formula & symmetry & system & method & remark & ionization energy [eV] & experiment \\
\hline
beta-GaAlO$_3$ & - & (100) surface, 5.8 Å slab & RPBE & - & 6.64 & - \\
akimotoite (MgSiO3) & R-3 & (0001) surface, 9.1 Å film & PBE & - & 5.12 & - \\
SnSi$_2$ & C2/m & (100) surface, film thickness: 6.2 Å, termination: H & SCAN & - & 5.02 & - \\
CuPt-ordered Ga$_2$PAs & - & (11-20) surface, 3.9 Å slab & PBEsol & - & 5.41 & - \\
rock salt NaCl & - & (001) surface, 11.2 Å slab & PBE0@PBE & - & 8.12 & NaCl (Fm-3m): ionisation energy 9 eV \\
chalcopyrite CdGeP2 & I-42d & (110) surface, 10.1 Å film & revPBE & - & 5.17 & - \\
Pb5Se4Te & C2/m & (100) surface, 6.3 Å film & PBEsol & - & 4.62 & - \\
In$_3$P$_2$As & Imm2 & (100) surface, 6.3 Å slab & revPBE & - & 4.98 & - \\
cubic diamond (C) & - & (110) surface, film thickness: 8.8 Å, termination: H & r2SCAN & - & 3.13 & - \\
MgTe & - & (110) film, roughly 12 Å in thickness, outermost Te sites occupied by S & HSE06@PBE & - & 4.74 & - \\
Zn$_2$PI & R3m & (11-20) surface, 8.1 Å slab & revPBE & - & 5.31 & - \\
SrI$_2$ & Pnma & (100) surface, 12.6 Å slab & HSE06@PBE & - & 6.94 & - \\
zinc blende AlP & F-43m & (110) surface, 9.7 Å slab & HSE06@PBE & - & 6.19 & - \\
Sn$_2$Ge$_2$SeS$_7$ & - & sheet & HSE06@PBE & doubtful & 6.90 & - \\
ZrSiO$_4$ & F-43m & (110) surface, 11.7 Å slab & PW91 & - & 5.58 & - \\
LiH & Fm-3m & (110) surface, 9.9 Å film & PBE & - & 4.07 & - \\
GaAlN$_2$ & Pmn2$_1$ & (100) surface, 9.4 Å slab & LDA & - & 6.17 & - \\
3C-SiC & F-43m & (110) surface, film thickness: 15.4 Å, termination: H & PBEsol & - & 5.05 & - \\
zinc blende GaP & F-43m & (110) surface, 7.8 Å slab & r2SCAN & - & 5.66 & ionisation energy 6.01 eV ((110) face) \\
hexagonal GaS & - & sheet, layer count 2 & optB88-vdW & - & 6.06 & GaS (P63/mmc): ionisation energy 6.5 eV (ultraviolet photoemission in ultrahigh vacuum) \\
HfO$_2$ & - & (001) film, roughly 10 Å in thickness, outermost O sites occupied by Se & r2SCAN & - & 6.53 & - \\
Ga$_2$AlP$_3$ & P3m1 & (11-20) surface, 7.8 Å slab & HSE06@PBE & - & 5.98 & - \\
InAl$_2$PAs$_2$ & Cm & (010) surface, 8.1 Å slab & PBEsol & - & 5.35 & - \\
Zn$_2$SSe & P6$_3$mc & (10-10) surface, 6.8 Å slab & PBE & - & 5.71 & - \\